silver copper sulfide [Ima2]
functional: PBEsol+D3(BJ)
computed smallest direct gap: 0.364 eV
measured: AgCuS (room-temperature orthorhombic (beta), Cmc21): band gap = 0.9 eV (optical diffuse reflectance)

ordered Sn0.5Ge0.5Se0.25S0.25Te0.5 [Pm]
functional: PBE0
computed smallest direct gap: 1.189 eV

InAl4BAs6 [Cm]
functional: WC
computed smallest direct gap: 0.247 eV

anti-K2NiF4-type Ca4Bi2O
functional: HLE16
computed smallest direct gap: 1.385 eV

Cu2SiSe3 [Cc], +4.5% biaxial strain in the (100) plane
functional: GLLB-SC
computed smallest direct gap: 0.946 eV

niobium trisulfide-I
functional: HSE06+D3
computed smallest direct gap: 1.478 eV
measured: NbS3 (type II, P21/m): band gap = 0.38 eV (Peierls (CDW) gap 2Δ, below the Peierls transition, resistivity)

zinc diarsenide [Pna2_1]
functional: HSE06
computed smallest direct gap: 1.852 eV
hole mass (harmonic mean over directions): 0.483 m_e
measured: ZnAs2 (monoclinic, P21/c): band gap = 1.05 eV (exciton optical spectroscopy), hole mass = 2.45 m_e

CH3Cl3Sn [Pnma], at 1 GPa
functional: r2SCAN0
computed smallest direct gap: 6.249 eV